First-principles data

Within DFT (PBE), Zr substituting for Nb in NbNiSi (F-43m) (1 in 8) is found to have a substitution energy E_sub of -1.40 eV.

Hf3ZrSe8 (P2/m) was studied in PBE+D3(BJ), where its unit-cell edge length a equals 6.457 Å, its lattice constant b equals 3.728 Å and its c lattice constant equals 12.12 Å.

In6AsP2Sb3 (No. 157) was studied in r2SCAN+D4, where its computed electronic band gap equals 0.00 eV.

Within PBE+D3(BJ), a two-dimensional structure of 3R-gallium selenide (number of layers: 3) is found to have a computed electronic band gap of 1.24 eV. As measured, GaSe (R3m) has a band gap of 2.3 eV (film, doped, 3 layers, 77 K, Scanning tunnelling spectroscopy).

Within HSE03, the (010) surface of SnGeTe2 (No. 8) (8.6-Å-thick slab) is found to have a valence band maximum below the vacuum level of 4.66 eV.

Within MACE-MPA-0 (machine-learned potential), the (010) surface of hafnium titanate (No. 18) (10.1-Å-thick slab) is found to have a surface energy per unit area of 1.01 J m-2.

Within DFT (r2SCAN), rhombohedral perovskite BiAlO3 is found to have a computed largest E_g near the Fermi energy of 3.383 eV and a computed energy of the lowest unoccupied state relative to the highest occupied state of 3.383 eV.

The (11-20) surface of AuCu2 (P-3m1) (5.4 Å film) was studied in PBE+D3(BJ), where its workfunction equals 4.71 eV.

InGaAs2 (No. 38) was studied in DFT (r2SCAN), where its E_form equals -0.41 eV atom⁻¹.

Hg_Al (6-fold site) in Ga2Al2SiO8 (No. 8) (1/4 substitution) was studied in MACE-MPA-0 (machine-learned potential), where its substitution energy E_sub equals 8.61 eV.

Within MACE-MPA-0 (machine-learned potential), the (11-20) surface of MgTiNi2Bi2 (No. 160) (6.4-Å-thick slab) is found to have a surface energy per unit area of 0.82 J m-2.

Within TPSS, N_C (site 1 of 4) in ZrTa7C8 (No. 10) (6.25% N-doped) is found to have a density of states within about 0.4 eV of the Fermi energy of 0.295 states/eV per atom.